Calculated properties

According to PBEsol, Ba2SeS (P4/mmm) (+3.6% biaxial strain in the (001) plane) has a lowest zone-center optical phonon frequency (negative if imaginary) of 52.61 cm^-1.
According to MACE-MPA-0+D3(BJ) (machine-learned potential), MoSSe3W (P3m1) (-0.8% uniaxial strain along [11-20]) has a volume of 20 Å3/atom.
According to GLLB-SC, GaN3ScY (Imm2) (at 15 GPa) has a m_h* (harmonic average over directions) of 0.568 m₀.
According to r2SCAN, MgSnN2 (P3m1) (at 12 GPa) has a theoretical band gap of 0.4 eV. Experimentally, MgSnN2 (alloy, Fm-3m) at ambient pressure has a band gap of 2.3 eV.
According to MACE-MPA-0 (machine-learned potential), Li4CaSe2I2 (P4/mmm) has a ΔH_f of -1.3 eV per atom.
According to HSE06+D3(BJ), CaGeCS (Pmm2) has a theoretical band gap of 1.0 eV.
At the PBE+D3(BJ) level, 6H-SiC (P63mc) (started as P63mc (form 2)) shows a ΔH_f of -0.3 eV per atom. When SiC (P63mc) is measured, the formation enthalpy is -65.2 kJ/mol (6H, 298 K).
At the PBE+D3(BJ) level, Pt2Se4Te2V (P-3m1) (-2% biaxial strain in the (0001) plane) shows a volume of 22 Å3/atom.
At the LDA level, fluorite O2Th (-2% biaxial strain in the (001) plane) shows a theoretical band gap of 4.3 eV. When unstrained O2Th (fluorite (cubic), Fm-3m) is measured, the band gap is 5.4 eV (single crystal, spectroscopic ellipsometry).
At the r2SCAN level, AlB2P6Sb3 (P31m) shows an average DOS within approximately ±0.4 eV of the Fermi level of 0.189 states/eV per atom.
At the PBEsol level, AlBa2OsSe6 (Fm-3m) shows a Voigt-Reuss-Hill Poisson ratio ν_VRH of 0.350, a longitudinal sound speed in the polycrystalline material of 3.860 km s⁻¹, an aggregate shear-wave velocity V_S of 1.854 km s⁻¹ and an elastic Debye temperature θ_D of 213.7 K.
At the HSE06 level, ordered AlAs0.5Sb0.5 (P3m1) shows a theoretical minimum direct energy gap of 0.817 eV.
At the MACE-MPA-0 (machine-learned potential) level, HfO6Pb2Ti (Pmm2) shows a lowest zone-center optical phonon frequency (negative if imaginary) of -48.21 cm^-1.
According to PBE, perovskite KO3Ta has an orientationally averaged electronic relative permittivity ε_r,∞ of 5.357, a long-wavelength index of refraction (isotropic average) of 2.314 and a birefringence Δn (n_e − n_o) of 0.000. In experiments on it, the electronic permittivity is 4.592 and the refractive index is 2.24 (cubic perovskite, single crystal, paraelectric phase).
According to PBE, Al2AsGa2N3 (Pm) (+2% uniaxial strain along [100]) has a theoretical band gap of 0.0 eV.
At the PET-OMAD-S (machine-learned potential) level, GeHfO8Si2 (P3m1) shows a volume of 21 Å3/atom.